Formula, Symmetry, Case, experiment, Method, Remark, Result
L12 AuPd3, Pm-3m, -, -, EAM (force field), -, GH 41.52 GPa; Young's modulus (Voigt–Reuss–Hill average) 115.8 GPa; elastic tensor component C11 213.5 GPa; elastic tensor component C12 166.4 GPa; elastic tensor component C44 60.70 GPa
CoInSr3O6, #167, -, -, PBE+U, -, E_form -2.51 eV atom⁻¹
orthorhombic NiGe, #62, -, -, DFT-PBEsol, -, E_form -0.38 eV atom⁻¹
Sn2Ag5Hf, #25, -, -, MACE-MPA-0 (machine-learned potential), -, lowest zone-center optical phonon frequency (negative if imaginary) 41.86 cm⁻¹
rutile FeF2, P42/mnm, +1% biaxial strain in the (001) plane, "unstrained FeF2 (rutile, P42/mnm): ordered moment 3.93 μB (single crystal, for Fe, high-energy nonresonant magnetic x-ray diffraction)", DFT-r2SCAN, -, maximum local spin moment 3.683 μ_B; strain energy per atom 0.587 meV atom⁻¹; average of the two in-plane principal stresses (tension taken as positive) 1.241 GPa
wurtzite HgS, -, -, -, Stillinger-Weber (force field), -, lowest zone-center optical phonon frequency (negative if imaginary) 54.82 cm⁻¹
InScLu2N4, #119, -, -, PBE0, -, calculated lowest direct bandgap 2.479 eV
SbNbAs2Br2, #187, on the lattice of SbNbAs2Cl2, -, DFT (LDA), -, N(E) within ~0.2 eV of EF 0.538 states/eV per atom
GaSe, -, "sheet, +0.75% biaxial strain in its plane", -, PET-OMat-S (machine-learned potential), -, strain energy per atom 0.944 meV atom⁻¹; mean in-plane stress (σxx + σyy)/2 (negative in compression) 0.623 N/m
CuMgO2, #187, -, -, DFT-PBEsol, doubtful: the cell is unstable against strain in DFT, elastic tensor component C11 136.9 GPa; elastic tensor component C12 183.4 GPa; elastic tensor component C13 99.70 GPa; elastic tensor component C33 311.4 GPa; elastic tensor component C44 75.12 GPa
beta-Y2Si2O7, C2/m, +1.6% uniaxial strain along [001], -, GW (G0W0 from PBE), -, calculated energy band gap 6.91 eV
Zn2HgCd2S5, #8, -, -, DFT-PBE, -, E_form -0.62 eV atom⁻¹
NbScSr4O8, #12, "+1% uniaxial strain along [010], other dimensions held", -, DFT-PBE, -, calculated lowest direct bandgap 2.398 eV
GaInPSb, #156, -2.4% biaxial strain in the (0001) plane, -, PBE+D3(BJ), -, volume per atom 26.1 Å^3/atom
half-Heusler NiHfSi, -, -, -, GW (G0W0 from PBE), -, calculated energy band gap 1.27 eV
BaMnSn2, I4/mmm, -, -, DFT-PBE, -, calculated energy band gap 0.00 eV
AlGaN2, #8, +1.2% biaxial strain in the (001) plane, -, HSE06@PBE, -, calculated lowest direct bandgap 3.897 eV
CoRuSi2, #123, +3% biaxial strain in the (001) plane, -, DFT-PBEsol, -, cell parameter a 2.962 Å; length of lattice vector c 5.427 Å; density ρ 7.541 g/cm³; mean NN distance 2.473 Å; minimum distance from Ru to its nearest neighbors 2.542 Å; distance from Ru to its farthest first-shell neighbor 2.962 Å
AlInAsSb, #25, -, -, DFT-PBEsol, -, calculated lowest direct bandgap 0.177 eV
β-Sn3N4, -, -, -, DFT (LDA), -, volume per atom 15.9 Å^3/atom
TaGe2, #139, at 3 GPa, TaGe2 (P6222) at ambient pressure: volume 15.79 Å³/atom (diffraction), DFT-PBE, -, volume per atom 16.3 Å^3/atom
Zr4Hf2C3N3, #12, -1.2% biaxial strain in the (100) plane, -, DFT-PBE, -, volume per atom 12.2 Å^3/atom
Be, P63/mmc, -, -, DFT-r2SCAN, -, lowest zone-center optical phonon frequency (negative if imaginary) 475.5 cm⁻¹
ScSb, #194, -, ScSb (Fm-3m): volume 25.14 Å³/atom (diffraction), DFT-PBEsol, -, volume per atom 30.3 Å^3/atom
ScTaInC, P3m1, P3m1 order with 33% unlike pairs, -, LAK, doubtful: it includes the strain energy of another functional's geometry, relative energy E_rel (reference: P-6m2 ordering) -4.710 meV atom⁻¹
TbH2, Fm-3m, "-2.25% biaxial strain in the (111) plane, other dimensions held", -, CHGNet 0.3.0 (machine-learned potential), not the ground state, strain energy per atom 9.710 meV atom⁻¹; average of the two in-plane principal stresses (tension taken as positive) -6.675 GPa
GaAuTe2, #164, on the lattice of AuAlTe2, -, r²SCAN+rVV10, -, N(E) within ~0.2 eV of EF 0.411 states/eV per atom; average Fermi velocity 7.625 10⁵ m/s
AlGaInN3, #8, -, -, DFT-PBE, -, volume per atom 12.7 Å^3/atom
hexagonal close-packed Zn, -, -2% uniaxial strain along [0001], unstrained Zn (P63/mmc): volume 15.21 Å³/atom (diffraction), PET-OMat-S (machine-learned potential), -, volume per atom 15.0 Å^3/atom
WPO5, #62, +0.5% biaxial strain in the (001) plane, -, DFT-PBE, doubtful, N(E) within ~0.4 eV of EF 0.363 states/eV per atom
Sc2O3, P42/mcm, -, "Sc2O3 (C-type (bcc), Ia-3): formation enthalpy -1909 kJ/mol (298.15 K)", MACE-MPA-0 (machine-learned potential), -, E_form -3.28 eV atom⁻¹
Bi2Mg2Ca, #164, -, bulk modulus 37 GPa (synchrotron XRD in a diamond anvil cell), DFT-r2SCAN, -, bulk elastic modulus 39 GPa